Computed values

Formula, Space group, Case, Theory, Remark, Result, lab value
Cd3SeTe2, I-4m2, -2.4% uniaxial strain along [100], HSE06@PBE, -, calculated minimum direct energy gap 1.194 eV, -
ordered Li0.5Na0.5TaO3, R3, -, r²SCAN, -, reciprocal of the direction-averaged inverse hole effective mass 2.726 mₑ, -
SnTiO3, Amm2, on the lattice of GeTiO3, PBE0, -, calculated minimum direct energy gap 3.514 eV, -
rock-salt ScN, -, -, MACE-MPA-0 (machine-learned potential), -, modulus of rigidity (Hill average) 164.3 GPa; Hill Young's modulus E_H 383.8 GPa; elastic constant C11 387.8 GPa; elastic constant C12 94.82 GPa; elastic constant C44 177.5 GPa; polycrystalline Poisson's ratio ν (Hill average) 0.168, -
WZr2SnTe8, Pm, under 4 GPa pressure, rev-vdW-DF2, -, electronic DOS in a window of about ±0.4 eV centered on the Fermi energy 0.482 states/eV per atom, -
KMoS2, P-1, under uniaxial strain of +1% in the [100] direction, HSE03, -, calculated E_gap 1.26 eV, -
ordered Si0.5Ge0.25Sn0.25, P3m1, (0001) plane strained biaxially by +1%, GGA-PBE, -, "energy difference ΔE with respect to the unstrained lattice 2.182 meV/atom; average in-plane normal stress (+ tensile, − compressive) 1.442 GPa", -
GaCl2, Pnna, (001) plane strained biaxially by -1.5%, GGA-PBEsol, -, unit cell dimension a 6.974 Å; lattice constant b 9.320 Å; length of lattice vector c 9.593 Å; crystallographic density D_x 2.996 g/cm3; average distance from each atom to its closest neighbor 2.329 Å; shortest Cl–X distance (X in the first shell) 2.186 Å, "GaCl2 (Pnna): a = 7.223, b = 9.721, c = 9.542 Å (diffraction, on the paper's own axes); unstrained GaCl2 (Pnna): density = 2.74 g/cm³"
InScO3, Cm, -, GW (G₀W₀@PBE), -, calculated E_gap 4.09 eV, -
CrVO4-type FeVO4, -, -, r²SCAN0, not the ground state, calculated E_gap 4.09 eV, "FeVO4 (phase I, P-1): band gap = 2.1 eV"
KMgSb, P4/nmm, "(110)-plane biaxial strain: -4.5%, cell clamped out of plane", GGA-PBE, -, electron effective mass m* 0.28 mₑ, -
ordered Mg0.25Cd0.75O, Cm, -, GGA-PBE, -, E_f -1.39 eV per atom, -